Computed values

Calculations on LaRuSiN (P4/nmm) with r2SCAN yield an atomic volume of 17 A^3/atom. Calculations on Ag₂Zn₂W₂O₉ (P3̄c1) with HSE06 yield an atomic volume of 13 A^3/atom. With r²SCAN+rVV10, we obtain for Mg₃Pd₂Ga₉ (Immm) an atomic volume of 17 A^3/atom. With r2SCAN, we obtain for Ni₅Cu₇ (P3̄m1) an atomic volume of 11 A^3/atom. With r²SCANh, we obtain for Mg15CrS16 (I4/mmm) an atomic volume of 18 A^3/atom. With MS2, we obtain for PtZnGa (P4₂/mmc) an atomic volume of 17 A^3/atom. Calculations on K₂₄Ag₇InF₄₈ (P1̄) with r2SCAN yield an atomic volume of 17 A^3/atom. With r²SCANh, we obtain for 1T-platinum disulfide an atomic volume of 21 A^3/atom. Measurements on it find a volume of 18.26 Å³/atom (diffraction). Calculations on Sc₄O (P2/m) with r2SCAN yield an atomic volume of 19 A^3/atom. With r²SCANh, we obtain for BaPb₇Zr₄Ti₄O₂₄ (Fmm2) an atomic volume of 14 A^3/atom. With r2SCAN, we obtain for Co12Al36Cl (Cm) (no spin) an atomic volume of 14 A^3/atom. With r²SCAN+rVV10, we obtain for Ti₇RuS₂₄ (P1) an atomic volume of 19 A^3/atom. Calculations on Ir6ZnGa5 (Immm) with r2SCAN yield an atomic volume of 14 A^3/atom. With r2SCAN, we obtain for TbCuSi₂ (Cmcm) an atomic volume of 17 A^3/atom. Calculations on Mg8Au6Zn (R-3) with r2SCAN yield an atomic volume of 20 A^3/atom. With r²SCAN+rVV10, we obtain for PbCuF₆ (P1̄) an atomic volume of 13 A^3/atom. With r2SCAN, we obtain for Zr₄CN₃ (Cmmm) an atomic volume of 12 A^3/atom. With HSE06, we obtain for LiIn2PSe2 (Cc) an atomic volume of 26 A^3/atom. With r²SCAN+D4, we obtain for DyTh2 (P-3m1) an atomic volume of 32 A^3/atom. Calculations on BaCu₂GeS₄ (P3₁21) with HSE06 yield an atomic volume of 22 A^3/atom. In the lab, BaCu2GeS4 (P31) shows a volume of 21.65 Å³/atom (diffraction). Calculations on In₃AsSe₃ (Cm) with r²SCAN+rVV10 yield an atomic volume of 29 A^3/atom. With r2SCAN, we obtain for Mg₂HgZnTe₄ (I4̄2m) an atomic volume of 33 A^3/atom. With r²SCAN+rVV10, we obtain for LaAuI (P3̄m1) an atomic volume of 34 A^3/atom. With r2SCAN, we obtain for Rb₃As (rubidium arsenide) (P6₃/mmc) an atomic volume of 43 A^3/atom. Calculations on α-PbO2-type magnesium hydride with r²SCAN+rVV10 yield an atomic volume of 10 A^3/atom. Experiment gives MgH2 (P42/mnm) a volume of 10.27 Å³/atom (diffraction). With r²SCAN+rVV10, we obtain for Sr₅Ga₆O₁₄ (P2₁/c) an atomic volume of 14 A^3/atom. With r2SCAN, we obtain for BiScO₃ (bismuth scandate) (R3c) an atomic volume of 14 A^3/atom. In the lab, BiScO3 (C2) shows a volume of 13.73 Å³/atom (diffraction). Calculations on 1T'-TaTe2 (C2/m) (no spin) with r²SCAN+rVV10 yield an atomic volume of 27 A^3/atom. In the lab, TaTe2 (C2/m) shows a volume of 26.32 Å³/atom (diffraction). Calculations on TiTa₄B₆ (Cmmm) with r2SCAN yield an atomic volume of 11 A^3/atom. Calculations on Fe5Ni4 (I4/mmm) with r2SCAN yield an atomic volume of 11 A^3/atom. With r2SCAN, we obtain for ZnSnP₄O₁₂ (P2₁/c) (no spin) an atomic volume of 13 A^3/atom. With r2SCAN, we obtain for Ba₂ErO₃Cl (P4/nmm) (no spin) an atomic volume of 20 A^3/atom.